Mg2Hg2Se3Te (R3m); SOGGA; volume: 28.8 Å³/atom
KLiCu2Se2 (C2/m); r2SCAN; volume: 19.8 Å³/atom
Sc2ZrN2 (Immm); HISS; volume: 14.0 Å³/atom
TaTiMn (Imma); vdW-DF3-opt1; volume: 14.6 Å³/atom
SrLa2Se2F4 (I4/mmm); PET-OMAD-S (machine-learned potential); volume: 19.0 Å³/atom
GdAu2Si2 (I4/mmm); PBEsol; volume: 18.1 Å³/atom [lab value: volume 18.30 Å³/atom (diffraction)]
KBrCl2 (R-3m); LDA; volume: 25.3 Å³/atom
Cs3KRb2Au3Cl3 (Cm); PET-MAD-S 1.6 (machine-learned potential); volume: 40.6 Å³/atom
FeIr7 (Fm-3m), under an applied pressure of 20 GPa; SevenNet-l3i5 (machine-learned potential) (remark: not the ground state); volume: 13.5 Å³/atom
Zr3Ir2NiZnAl2 (Amm2); MACE-MPA-0 (machine-learned potential); volume: 16.8 Å³/atom
MgSnGe2O6 (R3); r2SCAN+rVV10; volume: 13.5 Å³/atom
TaV3Ge2C2 (P3m1); OFR2; volume: 12.3 Å³/atom
Ti3Se2S4 (C2/m); vdW-DF3-opt2; volume: 19.6 Å³/atom
CrB2 (P6_3/mmc); HSE06; volume: 7.6 Å³/atom [lab value: CrB2 (P6/mmm): volume 7.82 Å³/atom (diffraction)]
Rb2PdSe2 (Immm); PET-OMAD-S (machine-learned potential); volume: 28.6 Å³/atom
MgSn4Se5 (R-3m), under biaxial strain of -0.5% in the (0001) plane; PBEsol; volume: 25.2 Å³/atom
KAgGa2S4 (I-42m); PBEsol; volume: 23.3 Å³/atom
Sc6AlN7 (Immm), -0.8% biaxial strain in the (001) plane; PET-OMAD-S (machine-learned potential); volume: 10.6 Å³/atom
BaRuSb (P4/nmm); MACE-MPA-0 (machine-learned potential); volume: 28.5 Å³/atom
YPt5Al2 (I4/mmm); vdW-DF3-opt2; volume: 15.8 Å³/atom
MgAg2PbS4 (P-42m); r2SCAN; volume: 24.6 Å³/atom
Ta5Mo (Cmmm); HSE06; volume: 17.6 Å³/atom
scheelite CaWO4; LDA; volume: 12.2 Å³/atom [lab value: volume 13.03 Å³/atom (diffraction)]
K3Ta2NbO9 (Cmmm); r2SCANh; volume: 12.6 Å³/atom
Ti3Sn2S5Se5 (P3m1); r2SCAN+D3(BJ); volume: 22.2 Å³/atom
K2TlPO4 (I-42m); PBEsol; volume: 17.6 Å³/atom
ordered Ga0.2Al0.8N (R3m), under an applied pressure of 4 GPa; PET-OMat-S (machine-learned potential); volume: 10.7 Å³/atom
Li5AgCu4 (Cmmm); HSE06; volume: 14.3 Å³/atom
tetragonal YNbO4 (I41/a), +2.4% biaxial strain in the (001) plane; r2SCAN-L; volume: 12.8 Å³/atom [lab value: unstrained YNbO4 (C2/c): volume 12.22 Å³/atom (diffraction)]
Ra2Mg4Se3S3 (C2); r2SCAN; volume: 25.6 Å³/atom
BaTi2P2 (I4/mmm); HSE06; volume: 21.9 Å³/atom
Co2FeAl (Fm-3m), uniaxial strain ∥ [111]: +0.75%; EAM (force field); volume: 12.2 Å³/atom